| Crystal | Symmetry | Method | Volume [Å³/atom] | expt. |
|---|---|---|---|---|
| Co3 Ni1 | P63/mmc | PBE | 10.9 | - |
| As1 Ba1 Sb1 | Cmcm | r2SCAN+rVV10 | 31.7 | - |
| F4 Hg1 V1 | C2/m | r2SCAN+U | 29.8 | - |
| Br2 I3 Re3 S2 | P-1 | PBE | 37.4 | - |
| C1 Ge3 Hf5 | P63/mcm | r²SCAN | 17.0 | - |
| Mn6FeGaSi2 | I4/m | r²SCAN | 12.2 | - |
| Na1 Se2 Ta1 | P63/mmc | r2SCAN+rVV10 | 19.9 | - |
| Cr2 S4 V1 | C2/m | r²SCAN | 16.9 | - |
| Cl3 H3 N1 P1 | P-1 | r2SCAN+D4 | 18.1 | - |
| Cd1 Ge4 Ir4 Na1 | P4/mmm | r²SCAN | 17.6 | - |
| Sr2Pd2Al | I4/mmm | r²SCAN | 27.3 | Sr2Pd2Al (Fdd2): volume 24.52 Å³/atom (293 K, diffraction) |
| Ni3S2 | Cmcm | r²SCAN | 12.2 | Ni3S2 (R32): volume 13.60 Å³/atom (diffraction) |
| B3 H1 K1 | I4/mmm | r²SCAN | 13.1 | - |
| Co1 Cs2 F6 Pd1 | I4/mmm | r2SCAN+rVV10 | 15.5 | - |
| Eu2SeS | R-3m | PBE | 26.7 | - |
| Mg1 Tl1 Y1 | P63mc | r²SCAN | 25.3 | Mg1 Tl1 Y1 (P-62m): volume 24.92 Å³/atom (diffraction) |
| Br3 Cs1 Sr1 | Cmcm | r2SCAN+rVV10 | 38.0 | - |
| cotunnite-type BaH2 | - | r²SCAN | 18.5 | volume 18.54 Å³/atom (diffraction) |
| Ba2SrY4O9 | R3c | r²SCAN | 16.7 | - |
| F4 Rb1 Ti1 | Cmcm | r2SCAN+U | 17.0 | - |
| NiAs-type BeSe | - | r²SCAN | 14.8 | - |
| N2S3O | Cc | r2SCAN+D4 | 19.5 | - |
| ordered Sr0.8Ca0.2O | I4/m | HSE06 | 16.5 | - |
| Mo(OH)3·H2O | Pc | r2SCAN+U+rVV10 | 8.1 | - |
| Cs1 Ge1 S4 Y1 | P212121 | r2SCAN+rVV10 | 27.1 | - |
| Ba1 O1 Te1 Zn1 | P3m1 | HSEsol | 24.9 | - |
| Mo1 O6 Pb1 Te1 | P-421m | r²SCAN | 15.6 | - |
| Tl2CuRhBr6 | Fm-3m | r2SCAN+rVV10 | 26.2 | - |
| C1 Ce1 Ga2 Mn2 | P4/mmm | r²SCAN | 15.7 | - |
| C2 Mn6 Si1 Zn1 | Fm-3m | r²SCAN | 12.3 | - |
| Mg3 S2 Te1 | Pnma | r²SCAN | 26.9 | - |
| Fe4CrO8 | Cm | r2SCAN+U | 11.3 | - |